DFT results

Measurements on NaF (Fm-3m) find a volume of 12.44 Å³/atom (303 K, diffraction).
Task: estimate the PBEsol+D3 result for rock salt NaF.
Answer: V/N 12.1 Å3/atom

Q: What does PET-OMat-S (machine-learned potential) give for Zr2Mo5CrN8 (space group P2/m)?
A: The V/N is 10.4 Å3/atom.

Q: What does DFT (LDA) give for PbTiO2S (space group P4/mmm)?
A: The V/N is 14.7 Å3/atom.

When unstrained Cu2S (P43212) is measured, the volume is 15.02 Å³/atom (diffraction).
Q: What does MACE-MPA-0 (machine-learned potential) give for Cu2S (space group Pn-3m) (+1.5% biaxial strain in the (001) plane)?
A: The V/N is 20.4 Å3/atom.

Task: estimate the GFN1-xTB (tight binding) result for trigonal Ti2C (space group R-3m) (ε_biax = -1% in the (10-10) plane).
Answer: V/N 12.6 Å3/atom

Task: estimate the PET-OMat-S (machine-learned potential) result for GaB4N5 (space group R3m).
Answer: V/N 7.0 Å3/atom

Task: estimate the PET-MAD-S 1.6 (machine-learned potential) result for In2AlNSb2 (space group C2/m).
Answer: V/N 24.7 Å3/atom

Q: What does Tersoff (force field) give for GeSi5 (space group P3m1) (ε_biax = -1% in the (0001) plane)?
A: The V/N is 20.1 Å3/atom.

In the lab, NiFe (P4/mmm) shows a volume of 11.49 Å³/atom (diffraction).
Q: What does DFT-PBE give for L10 NiFe?
A: The V/N is 11.4 Å3/atom.

Q: What does DFT-PBE give for CuMnSb (space group F-43m) (remark: not the ground state)?
A: The V/N is 18.8 Å3/atom.

Q: What does optB88-vdW give for 3R-MoSe2?
A: The V/N is 21.5 Å3/atom.

Q: What does DFT-PBE give for YLuO3 (space group R32) (-2% biaxial strain in the (11-20) plane)?
A: The V/N is 14.1 Å3/atom.

Q: What does r2SCAN+D3(BJ) give for Au2ZnSiH8 (space group P3m1)?
A: The V/N is 13.5 Å3/atom.

Experiment gives Ga2O3 (C2/m) a volume of 10.44 Å³/atom (273 K, diffraction).
Task: estimate the DFT-PBEsol result for Ga2O3 (space group P3121).
Answer: V/N 13.3 Å3/atom

Task: estimate the PBE+D3(BJ) result for Hg3SeTe2 (space group P3m1).
Answer: V/N 33.7 Å3/atom

Q: What does PET-OMat-S+D3(BJ) (machine-learned potential) give for InGa2AlSe4 (space group P3m1)?
A: The V/N is 25.7 Å3/atom.

Task: estimate the PET-MAD-S 1.6+D3(BJ) (machine-learned potential) result for SiGe5N8 (space group Pm) (ε_biax = -1.5% in the (001) plane).
Answer: V/N 11.7 Å3/atom

Task: estimate the rev-vdW-DF2 result for AlB2P3 (space group Cmcm).
Answer: V/N 17.6 Å3/atom

Q: What does DFT-PBEsol give for InAlN2 (space group P3m1)?
A: The V/N is 12.9 Å3/atom.

Task: estimate the PET-MAD-S 1.6 (machine-learned potential) result for Hf3Si3N8 (space group Pm).
Answer: V/N 13.4 Å3/atom

Q: What does DFT-PBEsol give for HfW2TiSi4 (space group Pm) (ε_biax = +0.5% in the (001) plane)?
A: The V/N is 14.9 Å3/atom.

Q: What does PET-MAD-S 1.6 (machine-learned potential) give for half-Heusler TiPtGe (ε_biax = +1% in the (111) plane)?
A: The V/N is 17.8 Å3/atom.

Q: What does PET-OMAD-S (machine-learned potential) give for Sc3B2N5 (space group C2/m)?
A: The V/N is 9.9 Å3/atom.

Measurements on TiN (Fm-3m) find a volume of 9.51 Å³/atom (diffraction).
Task: estimate the DFT-PBE result for TiN (space group P-6m2).
Answer: V/N 9.9 Å3/atom

Task: estimate the DFT-PBE result for SnGeSiN4 (space group Pm).
Answer: V/N 13.3 Å3/atom

Q: What does DFT-PBE give for In4AsPSb2 (space group Pm) (+1% uniaxial strain along [100])?
A: The V/N is 32.1 Å3/atom.

Q: What does DFT-PBEsol give for YSc2AlN4 (space group P1)?
A: The V/N is 11.5 Å3/atom.

Task: estimate the PET-OMat-S (machine-learned potential) result for Fe3Co5 (space group Pmm2).
Answer: V/N 10.0 Å3/atom

Q: What does MEAM (force field) give for Fe3Co3Ni2 (space group Pmmm) (at 4 GPa)?
A: The V/N is 11.1 Å3/atom.

Q: What does PET-OMat-S+D3(BJ) (machine-learned potential) give for ScInAlGaO6 (space group R3) (ε_biax = -0.75% in the (0001) plane)?
A: The V/N is 10.6 Å3/atom.

Task: estimate the MACE-MPA-0 (machine-learned potential) result for VMoN2 (space group P-3m1).
Answer: V/N 9.5 Å3/atom

When unstrained ReSTe (F-43m) is measured, the volume is 21.11 Å³/atom (296 K, diffraction).
Q: What does SevenNet-0 (machine-learned potential) give for ReSTe (space group F-43m) (-0.75% biaxial strain in the (001) plane)?
A: The V/N is 22.7 Å3/atom.